Within PET-OMat-S (machine-learned potential), Ge3N4 (P31c) (+1.2% (11-20) biaxial strain) is found to have a volume of 13.0 Å³/atom.
LiZrIrGe (F-43m) was studied in WC, where its mean electron effective mass equals 0.48 m_e.
Experimentally, unstrained BaBiO3 (C2/m) has a volume of 16.51 Å³/atom (diffraction). Within HSE12s, monoclinic BaBiO3 (C2/m) (-1% biaxial strain in the (001) plane) is found to have a volume of 16.0 Å³/atom.
Within SevenNet-l3i5 (machine-learned potential), Pb2CuS3 (Immm) is found to have a lowest optical phonon at the zone centre (negative if imaginary) of -60.62 cm⁻¹.
CdGa4P4Se (R3m) (+0.5% uniaxial strain along [0001]) was studied in HSE06, where its calculated smallest direct gap equals 2.120 eV.
Within B3PW91, HgGa4Sb4Te (R3m) ([11-20] axis strained uniaxially by +1%) is found to have a calculated smallest direct gap of 0.623 eV.
Within r2SCAN, Ta2TiSi3C6 (P3m1) (+1.2% shear strain between [0001] and [11-20]) is found to have a lowest optical phonon at the zone centre (negative if imaginary) of 51.09 cm⁻¹.
Within PBEsol, MgYIr2Ga2 (P-3m1) (remark: without LO-TO splitting) is found to have a highest zone-center phonon frequency of 301 cm-1.
AuScS2 (R-3m) was studied in WC, where its volume equals 22.1 Å³/atom.
Within HSE06, MgPt2In (P4/mmm) (remark: without LO-TO splitting) is found to have a highest zone-center phonon frequency of 282 cm-1.
Within PET-MAD-S 1.6 (machine-learned potential), GaSi5 (P-3m1) (remark: doubtful: it relaxed to a cell whose proportions differ from the given one's by over 8%) is found to have a volume of 14.7 Å³/atom.
Within HSE06, LaCu2BiO2S2 (P4mm) is found to have a calculated band gap of 1.44 eV.